PBE+U gives CaFeGeO₄ in Pnma, orthorhombic a mean atomic volume of 13.6 Å³ per atom.
HSE03 predicts that WV₃O₈ in Cmmm, orthorhombic has a net spin moment of 0.42 μB per atom.
PBE gives SiGe in Pmm2 (+3% biaxial strain in the (001) plane, other dimensions held) (remark: doubtful: the gap is so narrow that the bands may be inverted) a hole effective mass (harmonic mean over directions) of 0.102 mₑ.
LDA predicts that AlVGe₂ in R3m, rhombohedral (P = 5 GPa) has a mean atomic volume of 16.5 Å³ per atom.
PBEsol predicts that MgPb₃ in Pm3̄m, cubic has an average vF of 7.595 10⁵ m/s, a Hill-averaged shear modulus GH of 12.20 GPa, an isotropic Young's modulus in the Voigt–Reuss–Hill (VRH) scheme of 33.62 GPa, an elastic stiffness coefficient c11 of 55.93 GPa, an elastic stiffness coefficient c12 of 41.04 GPa and an elastic stiffness coefficient c44 of 16.98 GPa.
PBE predicts that LiPO₂ in R3̄m, rhombohedral has a ρ of 2.938 g cm⁻³, a mean nearest-neighbor separation of 2.129 Å, an a of 3.036 Å, a unit cell dimension c of 14.85 Å and an average nearest-neighbor distance at the 6-coordinate P site of 2.112 Å.
rigid-ion Morse (force field) predicts that magnesium oxide in Pm3̄n, cubic (under biaxial strain of -1% in the (001) plane) has a mean atomic volume of 14.8 Å³ per atom. As measured, unstrained MgO (Fm-3m) has a volume of 9.31 Å³/atom (296 K, diffraction).
PBEsol gives Ge₂CoZnS₄ in P4/mmm, tetragonal a mean atomic volume of 21.7 Å³ per atom.
PET-OMat-S (machine-learned potential) gives HfZrAs₃Se in P4mm, tetragonal (under biaxial strain of +1% in the (110) plane) an E_strain of 2.909 meV atom⁻¹ and an average in-plane stress (σxx + σyy)/2 (tensile > 0) of 2.352 GPa.
r²SCAN gives NiAs-type manganese selenide in P6₃/mmc, hexagonal (remark: doubtful: the differences between the cells may be largely numerical noise or rounding) a frequency of the lowest Γ-point optical mode (negative values denote imaginary frequencies) of 70.52 cm-1.
PBEsol gives Zr3Ag in Pm-3m (-1.5% biaxial strain in the (001) plane) (remark: without LO-TO splitting) a highest-frequency Γ mode without LO–TO splitting of 201 cm-1.
PBE gives ZrCrCo₂ in P6₃mc, hexagonal a mean atomic volume of 13.7 Å³ per atom.
PBE predicts that DyFe10Si2 in Immm has an a of 4.731 Å, a lattice constant b of 8.292 Å and a unit cell dimension c of 8.343 Å.
PBE predicts that a two-dimensional (2D) nanosheet of SnPtS₄ (strained +1% along both in-plane axes) has an E_strain of 2.186 meV atom⁻¹ and a mean in-plane stress (σxx + σyy)/2 (negative in compression) of 0.949 N/m.
PBE gives Fe₂Pt₃Ni₃ in P4mm, tetragonal (remark: doubtful: it includes the strain energy of another functional's geometry) an E_form of -0.14 eV/atom.
r²SCAN gives TiPtSi in Pnma, orthorhombic (under biaxial strain of -0.8% in the (001) plane) a mean atomic volume of 14.6 Å³ per atom.
rSCAN gives tetragonal cesium superoxide (P = 2 GPa) a N(E) within ~0.2 eV of EF of 2.179 states/eV per atom and an average vF of 1.033 10⁵ m/s.
PBE predicts that Ce₃Ga in Pm3̄m, cubic (P = 1.5 GPa) has a N(E) within ~0.2 eV of EF of 2.860 states/eV per atom and an average vF of 1.232 10⁵ m/s.
MACE-MPA-0 (machine-learned potential) predicts that Pt₄SiGe₃ in Pm, monoclinic (remark: without LO-TO splitting) has a highest-frequency Γ mode without LO–TO splitting of 338 cm-1.
HSE06@PBE gives Ga₄SeS₃ in Pm, monoclinic a theoretical band gap Eg of 2.58 eV.
PBE+D3(BJ) gives InAlPSb in P3m1 a bulk modulus B0 of 58 GPa.
PBEsol gives arsenopyrite (iron arsenic sulfide) (applied [100]–[010] shear of +6.75%) an E_strain of 27.81 meV atom⁻¹ and a shear stress σs of 9.421 GPa.
PBE predicts that silicon diselenide in P4₂/mnm, tetragonal has an E_form of -0.06 eV/atom. As measured, SiSe2 (Ibam) has a formation enthalpy of -180 kJ/mol, or -0.61 eV/atom (298 K, thermochemical tables).
PBEsol gives Pb₂BiTaO₆ in Amm2, orthorhombic (under biaxial strain of -1.5% in the (100) plane) an E_strain of 2.668 meV atom⁻¹ and an average in-plane stress (σxx + σyy)/2 (tensile > 0) of -1.493 GPa.